According to DFT (r2SCAN), Na3AlP2 (C2/c) has an a-axis lattice constant of 9.018 angstrom, a b-axis lattice constant of 13.16 angstrom, a c lattice constant of 5.989 angstrom, a volumetric mass density of 1.973 g/cm^3, an average distance from each atom to its closest neighbor of 2.630 angstrom and a β (conventional cell) of 131.6 °. Experiment gives Na3AlP2 (orthorhombic, Ibam) a density of 1.94 g/cm³ (X-ray density).
At the DFT-PBEsol level, antiperovskite GaMn$_3$C (FM spin arrangement) shows an a-axis lattice constant of 3.760 angstrom, a volumetric mass density of 7.699 g/cm^3 and an average distance from each atom to its closest neighbor of 2.036 angstrom. Experiment gives GaMn3C (antiperovskite, Pm-3m) a = 3.895 Å.
According to DFT-PBEsol, SnAgAu$_2$ (#38) ([001] axis strained uniaxially by +1.5%) has an a-axis lattice constant of 4.730 angstrom, a b-axis lattice constant of 5.891 angstrom, a c lattice constant of 10.58 angstrom, a volumetric mass density of 13.98 g/cm^3, an average distance from each atom to its closest neighbor of 2.899 angstrom and a shortest center-to-vertex distance in the Au coordination polyhedron of 2.885 angstrom.
According to DFT-PBE, cubic lead zirconium oxide has an a-axis lattice constant of 4.177 angstrom, a volumetric mass density of 7.892 g/cm^3, an average distance from each atom to its closest neighbor of 2.262 angstrom and a minimum nearest-neighbour distance for Pb of 2.954 angstrom. Experimentally, it has a = 4.16 Å (cubic perovskite, paraelectric, 523 K) and a density of 7.9826 g/cm³ (cubic perovskite, 520 K, X-ray density from lattice constant).
At the PBE+D3(BJ) level, Sb$_2$Se$_2$Te (#166) ([1$\bar{1}$00] axis strained uniaxially by -1%) shows an a-axis lattice constant of 4.082 angstrom, a c lattice constant of 28.69 angstrom, a volumetric mass density of 6.328 g/cm^3, an average distance from each atom to its closest neighbor of 2.872 angstrom, a shortest center-to-vertex distance in the Te coordination polyhedron of 3.130 angstrom and a first-shell Te bond distance (max.) of 3.130 angstrom. When unstrained Sb2Se2Te (tetradymite type, R-3m) is measured, a = 4.115 Å.
At the DFT (LDA) level, monoclinic Hg7SeSTe5 (Cm) (+0.75% biaxial strain in the (001) plane) shows an a-axis lattice constant of 19.48 angstrom, a b-axis lattice constant of 4.509 angstrom, a c lattice constant of 10.88 angstrom, a volumetric mass density of 8.073 g/cm^3, an average distance from each atom to its closest neighbor of 2.691 angstrom and a shortest center-to-vertex distance in the Te coordination polyhedron of 2.770 angstrom.
At the DFT-PBE level, hexagonal lanthanum oxysulfide (#164) shows an a-axis lattice constant of 4.063 angstrom, a c lattice constant of 6.962 angstrom, a volumetric mass density of 5.703 g/cm^3 and an average distance from each atom to its closest neighbor of 2.549 angstrom. Measurements on it find a = 4.045 Å (hexagonal) and a density of 5.77 g/cm³.
At the DFT (r2SCAN) level, ZrNb3Al2C2 (P3m1) (at 3 GPa) shows an a-axis lattice constant of 3.129 angstrom, a c lattice constant of 14.04 angstrom, a volumetric mass density of 6.245 g/cm^3, an average distance from each atom to its closest neighbor of 2.360 angstrom, a shortest center-to-vertex distance in the Al coordination polyhedron of 2.846 angstrom and a first-shell Al bond distance (max.) of 3.129 angstrom.
At the rev-vdW-DF2 level, Ge$_4$SSe$_2$Te (#6) (under biaxial strain of +0.5% in the (001) plane) shows an a-axis lattice constant of 4.473 angstrom, a b-axis lattice constant of 3.939 angstrom, a c lattice constant of 11.05 angstrom, a volumetric mass density of 5.189 g/cm^3, an average distance from each atom to its closest neighbor of 2.560 angstrom and a shortest center-to-vertex distance in the Ge coordination polyhedron of 2.410 angstrom.
According to PBE+U, MnNi$_3$Li$_3$O$_8$ (#12) has an a-axis lattice constant of 10.19 angstrom, a b-axis lattice constant of 5.700 angstrom, a c lattice constant of 5.831 angstrom and a β (conventional cell) of 124.6 °.
At the rVV10 level, Zr$_2$SeTe$_3$ (#156) shows an a-axis lattice constant of 3.912 angstrom, a c lattice constant of 27.45 angstrom, a volumetric mass density of 5.880 g/cm^3, an average distance from each atom to its closest neighbor of 2.882 angstrom, a shortest center-to-vertex distance in the Zr coordination polyhedron of 2.739 angstrom and a first-shell Zr bond distance (max.) of 2.989 angstrom.
At the PBE+D3(BJ) level, VYN$_2$Br$_2$ (#160) (at 0.5 GPa) shows an a-axis lattice constant of 3.612 angstrom, a c lattice constant of 28.22 angstrom, a volumetric mass density of 5.119 g/cm^3, an average distance from each atom to its closest neighbor of 2.247 angstrom, a shortest center-to-vertex distance in the Y coordination polyhedron of 2.211 angstrom and a first-shell Y bond distance (max.) of 2.337 angstrom.
At the rev-vdW-DF2 level, PbSn$_3$O$_4$ (#8) shows an a-axis lattice constant of 5.118 angstrom, a b-axis lattice constant of 4.714 angstrom, a c lattice constant of 12.06 angstrom, a volumetric mass density of 7.163 g/cm^3, an average distance from each atom to its closest neighbor of 2.169 angstrom and a β (conventional cell) of 91.36 °.
According to DFT-PBEsol, AgLiNa$_6$S$_4$ (#12) (under biaxial strain of -1% in the (010) plane) has an a-axis lattice constant of 13.89 angstrom, a b-axis lattice constant of 6.861 angstrom, a c lattice constant of 6.317 angstrom, a volumetric mass density of 2.339 g/cm^3, an average distance from each atom to its closest neighbor of 2.535 angstrom and a shortest center-to-vertex distance in the Na coordination polyhedron of 2.731 angstrom.
At the DFT-PBEsol level, chalcopyrite-type zinc tin antimonide (under biaxial strain of +1.2% in the (001) plane) shows an a-axis lattice constant of 6.352 angstrom, a c lattice constant of 12.46 angstrom, a volumetric mass density of 5.650 g/cm^3, an average distance from each atom to its closest neighbor of 2.687 angstrom, a shortest center-to-vertex distance in the Sb coordination polyhedron of 2.637 angstrom and a first-shell Sb bond distance (max.) of 2.836 angstrom. In experiments on unstrained ZnSnSb2 (chalcopyrite, I-42d), a = 6.273, c = 12.546 Å (298 K) and the density is 5.752 g/cm³ (X-ray).
At the DFT-PBE level, VTiZr$_2$C$_4$ (#47) ([100] axis strained uniaxially by +1%) shows an a-axis lattice constant of 3.225 angstrom, a b-axis lattice constant of 4.472 angstrom, a c lattice constant of 6.376 angstrom, a volumetric mass density of 5.946 g/cm^3, an average distance from each atom to its closest neighbor of 2.236 angstrom and a shortest center-to-vertex distance in the C coordination polyhedron of 2.236 angstrom.
According to DFT-PBE, strontium iodide (#62) ([100] axis strained uniaxially by +1.5%) has an a-axis lattice constant of 12.76 angstrom, a b-axis lattice constant of 5.011 angstrom, a c lattice constant of 8.496 angstrom, a volumetric mass density of 4.174 g/cm^3, an average distance from each atom to its closest neighbor of 3.350 angstrom and a shortest center-to-vertex distance in the Sr coordination polyhedron of 3.326 angstrom. When SrI2 (Pnma) is measured, a = 12.328, b = 4.92, c = 8.384 Å (diffraction, on the paper's own axes). When unstrained SrI2 (Pbca) is measured, the density is 4549 kg/m³ (298 K).
At the DFT-PBEsol level, Zr4Al2CN (P-3m1) shows an a-axis lattice constant of 3.264 angstrom, a c lattice constant of 14.35 angstrom, a volumetric mass density of 5.579 g/cm^3, an average distance from each atom to its closest neighbor of 2.444 angstrom, a shortest center-to-vertex distance in the Zr coordination polyhedron of 2.254 angstrom and a first-shell Zr bond distance (max.) of 2.270 angstrom.
At the DFT (r2SCAN) level, Pb$_5$C$_4$Ge (#156) (at 1 GPa) shows an a-axis lattice constant of 3.836 angstrom, a c lattice constant of 16.31 angstrom, a volumetric mass density of 9.238 g/cm^3, an average distance from each atom to its closest neighbor of 2.337 angstrom, a shortest center-to-vertex distance in the C coordination polyhedron of 2.266 angstrom and a first-shell C bond distance (max.) of 2.340 angstrom.
According to DFT-PBEsol, a sheet of Bi2Te3 has an a-axis lattice constant of 4.347 angstrom, an average distance from each atom to its closest neighbor of 3.080 angstrom and a thickness between the outermost atoms of 7.505 angstrom.
According to DFT-PBEsol, an ultrathin sheet of niobium diselenide has an a-axis lattice constant of 3.418 angstrom, an average distance from each atom to its closest neighbor of 2.585 angstrom, a thickness between the outermost atoms of 3.341 angstrom, a shortest center-to-vertex distance in the Nb coordination polyhedron of 2.585 angstrom and a first-shell Nb bond distance (max.) of 2.585 angstrom.
According to DFT-PBE, CaCu5-type Co$_5$La (under biaxial strain of +1.5% in the (0001) plane) has an a-axis lattice constant of 5.111 angstrom, a c lattice constant of 3.896 angstrom, a volumetric mass density of 8.168 g/cm^3, an average distance from each atom to its closest neighbor of 2.528 angstrom, a shortest center-to-vertex distance in the Co coordination polyhedron of 2.444 angstrom and a first-shell Co bond distance (max.) of 2.556 angstrom. In experiments on unstrained Co5La (P6/mmm), a = 5.108, c = 3.95 Å (degassed, hydrogen removed) and the density is 8.03 g/cm³ (approximate).
At the DFT-PBEsol level, Pb7SnS4Se4 (Cmmm) (-0.5% biaxial strain in the (100) plane) shows an a-axis lattice constant of 8.487 angstrom, a b-axis lattice constant of 16.81 angstrom, a c lattice constant of 5.980 angstrom, a volumetric mass density of 7.838 g/cm^3, an average distance from each atom to its closest neighbor of 2.967 angstrom and a shortest center-to-vertex distance in the Pb coordination polyhedron of 2.977 angstrom.
According to DFT-PBE, Al$_3$P$_2$As (#156) (under biaxial strain of +0.8% in the (0001) plane) has an a-axis lattice constant of 3.977 angstrom, a c lattice constant of 9.627 angstrom, a volumetric mass density of 2.743 g/cm^3, an average distance from each atom to its closest neighbor of 2.403 angstrom, a shortest center-to-vertex distance in the As coordination polyhedron of 2.454 angstrom and a first-shell As bond distance (max.) of 2.477 angstrom.